Experiment gives RbCoF3 (Pm-3m) a = 4.13 Å. Calculations on RbCoF3 (Pm-3m) with r2SCAN0 yield a lattice parameter a of 4.099 angstrom.
Calculations on SrMgF4 (P21) (on the r2SCAN structure) with G0W0@r2SCAN yield a theoretical smallest direct band-gap energy Eg,dir of 11.58 eV.
With PBE+D3, we obtain for β-beryllium diiodide a theoretical smallest direct band-gap energy Eg,dir of 3.88 eV.
In experiments on CdTe (F-43m), the band gap is 1.44 eV. Calculations on cubic cadmium(II) telluride with hybrid DFT (HSE06) yield a theoretical energy band gap of 1.5 eV.
With revTPSS, we obtain for BiMn2O5 (Pbam) a spin contribution to the Mn magnetic moment of 3.04 Bohr magnetons.
When Li2MoO4 (R-3) is measured, the volume is 13.49 Å³/atom (150 K, diffraction). With r2SCAN+D4, we obtain for dilithium molybdate (Li₂MoO₄) (R3̄, No. 148) a mean atomic volume of 13 A^3/atom.
In experiments on CoI2 (P-3m1), the formation enthalpy is -0.306 eV/atom (298 K). With vdW-DF-cx, we obtain for α-cobalt diiodide a formation energy from the elements of 0.0 eV per atom.
With DFT (r2SCAN), we obtain for Cu3Au-type Pt₃Sc a cohesive energy per atom of 6.37 eV per atom.
In experiments on SiC (F-43m), the highest zone-centre phonon is 797.5 cm⁻¹ (3C (zinc blende), 292 K, FTIR reflectance). Calculations on 3C-carborundum with PET-MAD, harmonic, on a structure that the potential relaxed and DFT didn't (remark: without LO-TO splitting) yield a highest phonon wavenumber at q = 0 (without LO–TO splitting) of 755 cm-1.
In the lab, Zn3P2 (P42/nmc) shows a = 8.1, c = 11.45 Å (tetragonal). With revPBE+D3, we obtain for tetragonal trizinc diphosphide a lattice parameter a of 7.934 angstrom and a lattice parameter c of 11.181 angstrom.
Measurements on AgF (Fm-3m) find a formation enthalpy of -204.6 kJ/mol (rock salt (B1), 298.15 K). With vdW-DF3-opt2, we obtain for rock-salt silver monofluoride a formation energy from the elements of -1.0 eV per atom.
With r2SCAN, corrected for spin-orbit coupling, we obtain for NbSbO4 (Pna21) a formation energy from the elements of -2.3 eV per atom.
Measurements on Rh2Ho (Fd-3m) find a = 7.426 Å (C15 Cu2Mg type). Calculations on Rh₂Ho (Fd3̄m, No. 227) with BLYP yield a lattice parameter a of 7.635 angstrom.
Measurements on SnMn3 (P63/mmc) find an ordered moment of 3 μB (for Mn, by neutron diffraction). Calculations on SnMn₃ (P6₃/mmc, No. 194) with optB86b-vdW yield a spin contribution to the Mn magnetic moment of 2.44 Bohr magnetons.
With vdW-DF3-opt2, we obtain for aluminate sodalite WAl₆Ca₄O₁₆ (I4̄3m, No. 217) an elastic stiffness c33 of 108 GPa, an elastic stiffness c44 of 52.0 GPa and an elastic stiffness c66 of 52.0 GPa.
When CsBiGeS4 (P21/c) is measured, the volume is 28.72 Å³/atom (153 K, diffraction). With BEEF-vdW, we obtain for CsBiGeS4 (P21/c) a mean atomic volume of 32 A^3/atom.